{"compound": "ErSi2", "space_group": "P6/mmm, hexagonal", "method": "MACE-MPA-0 (machine-learned potential)", "remark": "not the ground state; without LO-TO splitting", "highest Γ-point phonon frequency [cm^-1]": 380}
{"compound": "Zn2In2O5", "space_group": "R3m", "method": "r²SCAN", "directional harmonic mean hole mass ⟨1/m_h*⟩⁻¹ [m₀]": 1.928}
{"compound": "orthorhombic Ta3N5", "system": "+0.75% isotropic strain within the (010) plane", "method": "GGA-PBEsol", "remark": "without LO-TO splitting", "highest Γ-point phonon frequency [cm^-1]": 878, "measured": "Ta3N5 (orthorhombic Ta3N5, Cmcm): highest zone-centre phonon = 910 cm⁻¹ (film, 300 K, Raman spectroscopy)"}
{"compound": "Li3VSe2Te2", "space_group": "Cmm2", "method": "GGA-PBEsol", "bulk modulus K [GPa]": 9}